First-principles data

1. ReB4 (space group P63/mmc): revPBE+D3 lattice constant a 2.896 Å, lattice constant c 10.762 Å [lab value: a = 2.93, c = 10.815 Å (hexagonal, puckered boron layers linked by B2 dumbbells, 300 K, synchrotron powder XRD)]
2. CaMgSi2O6 diopside: DFT (PBE) lattice constant a 9.888 Å, lattice constant b 9.025 Å, lattice constant c 5.329 Å, cell angle β 106.43 degrees [lab value: a = 9.747, b = 8.932, c = 5.249 Å (powder XRD, on the paper's own axes)]
3. Ba4Ga4SnSe12 (space group P-42_1c): vdW-DF-cx lattice constant a 13.629 Å, lattice constant c 6.434 Å [lab value: a = 13.607, c = 6.51 Å (tetragonal)]
4. Ba3ThSe7 (space group Imm2): PBE0 lattice constant a 5.841 Å, lattice constant b 12.538 Å, lattice constant c 9.599 Å
5. β-CdP2 (space group P43212): r2SCAN+D4 lattice constant a 5.293 Å, lattice constant c 19.765 Å [lab value: a = 5.28, c = 19.7 Å (tetragonal)]
6. NaOsO3 (space group Pnma): r2SCAN+rVV10 lattice constant a 5.361 Å, lattice constant b 7.538 Å, lattice constant c 5.292 Å [lab value: a = 5.384, b = 7.58, c = 5.328 Å (synchrotron powder XRD, on the paper's own axes)]
7. cubic Laves phase YIr2: RPBE lattice constant a 7.622 Å [lab value: a = 7.524 Å (diffraction)]
8. Na2Ti6O13 (space group C2/m): MS2 lattice constant a 15.100 Å, lattice constant b 3.733 Å, lattice constant c 9.187 Å, cell angle β 98.85 degrees
9. cubic Laves phase ScAl2: LAK lattice constant a 7.571 Å [lab value: a = 7.58 Å (powder XRD)]
10. 413 MAX phase AlTi4N3: r2SCAN+D4 lattice constant a 2.972 Å, lattice constant c 23.335 Å [lab value: a = 2.99, c = 23.37 Å]
11. Ba2BiInSe5 (space group Cmc2_1): AM05 lattice constant a 4.308 Å, lattice constant b 19.178 Å, lattice constant c 13.150 Å [lab value: a = 4.328, b = 19.117, c = 13.181 Å (293 K, diffraction, on the paper's own axes)]
12. Ga2Sn2S5 (space group Pna2_1): optB86b-vdW lattice constant a 12.421 Å, lattice constant b 6.235 Å, lattice constant c 10.911 Å [lab value: a = 12.41, b = 6.22, c = 10.88 Å (diffraction, on the paper's own axes)]